Computed values

| compound | space group | case | expt. | functional | remark | cell volume per atom [Å³ per atom] |
|---|---|---|---|---|---|---|
| orthorhombic tungsten niobium silicide WNbSi2 | Pmc21 | - | - | GGA-PBEsol | - | 14.6 |
| orthorhombic intermetallic CoAg2Cu | Pmm2 | biaxially strained by -1.5% in the (001) plane | - | GGA-PBEsol | - | 13.8 |
| hexagonal close-packed aluminum | - | - | Al (Fm-3m): volume 16.60 Å³/atom (diffraction) | GGA-PBEsol | - | 16.3 |
| rhombohedral GeSi3 | R-3m | - | - | MACE-MPA-0 (machine-learned potential) | - | 21.1 |
| CdAlGaS4 | I-4 | - | - | GGA-PBEsol | - | 22.2 |
| NiCuSi2 | Pmn21 | - | - | GGA-PBEsol | - | 12.6 |
| Ag2Tl2AsCl | Pmn21 | +2% uniaxial strain along [001] | - | GGA-PBE | - | 29.0 |
| Mg6CdZnSe8 | Cmmm | - | - | LDA | - | 19.7 |
| BiSbSe3 | R3m | - | - | SevenNet-l3i5+D3(BJ) (machine-learned potential) | - | 27.0 |
| pyrochlore Ir2Pb2O7 | - | biaxially strained by +2% in the (111) plane | - | PET-OMat-S+D3(BJ) (machine-learned potential) | - | 12.9 |
| rhombohedral CdSnSbBi | R3m | biaxially strained by +0.75% in the (0001) plane | - | PET-OMat-S (machine-learned potential) | - | 38.5 |
| orthorhombic ZnSiN2 | Pna21 | +1.5% uniaxial strain along [100] | - | MACE-MPA-0 (machine-learned potential) | - | 10.7 |
| SnSiO4 | Cmmm | -3% biaxial strain in the (100) plane | - | MACE-MPA-0 (machine-learned potential) | - | 9.8 |
| tetragonal SrFeCO2 | P4/mmm | biaxially strained by -1.2% in the (100) plane | - | GGA-PBEsol | - | 11.3 |
| hexagonal intermetallic In3Sr | P63/mmc | - | - | GGA-PBEsol | - | 27.4 |
| rhombohedral magnesium iridium arsenide MgIrAs2 | R3m | - | - | PET-OMat-S (machine-learned potential) | - | 23.9 |
| cubic aluminum nitride (AlN) | F-43m | - | AlN (P63mc): volume 10.43 Å³/atom (diffraction) | GGA-PBE | - | 10.7 |
| trigonal Cd4SSe2Te | P3m1 | biaxially strained by -2% in the (0001) plane | - | Stillinger-Weber (force field) | - | 27.6 |
| tetragonal cadmium oxide (CdO) | P4/nmm | - | CdO (Fm-3m): volume 12.95 Å³/atom (diffraction) | r²SCAN+rVV10 | - | 13.3 |
| Sc3AlN | Pm-3m | - | - | LDA | - | 16.2 |
| CdZnO2 | P3m1 | - | - | GGA-PBEsol | - | 13.9 |
| L12 TaIr3 | Pm-3m | - | volume 14.67 Å³/atom (diffraction) | r²SCAN | - | 14.9 |
| rhombohedral AgGaOTe | R3m | - | - | MACE-MPA-0 (machine-learned potential) | doubtful: it relaxed to a cell whose proportions differ from the given one's by over 8% | 21.8 |
| cubic hafnium silicate (HfSiO4) | F-43m | -3.6% strain applied along the [111] axis | unstrained HfSiO4 (I41/amd): volume 10.73 Å³/atom (diffraction) | GGA-PBEsol | - | 22.7 |
| rock-salt ZrN | Fm-3m | +2.4% biaxial strain in the (001) plane | unstrained ZrN (Fm-3m): volume 11.99 Å³/atom (diffraction) | r²SCAN | - | 12.5 |
| B3 aluminum arsenide | - | - | volume 22.67 Å³/atom (diffraction) | PBE+D3(BJ) | - | 22.8 |
| monoclinic Ge3SiO8 | C2/m | -1.6% strain applied along the [001] axis | - | PET-OMAD-S+D3(BJ) (machine-learned potential) | - | 8.8 |
| hexagonal tantalum indium sulfide TaInS2 | P-6m2 | - | - | GGA-PBE | - | 21.5 |
| orthorhombic lead titanium hafnium oxide Pb2TiHfO6 | Amm2 | - | - | GGA-PBEsol | doubtful | 13.3 |
| orthorhombic intermetallic TaWRu2 | Pmmm | - | - | LDA | - | 14.8 |
| trigonal Zn2SSe | P3m1 | biaxially strained by +2% in the (0001) plane | - | SevenNet-0 (machine-learned potential) | - | 22.5 |
| C15b MgCu4Sn | - | - | - | GGA-PBEsol | - | 14.1 |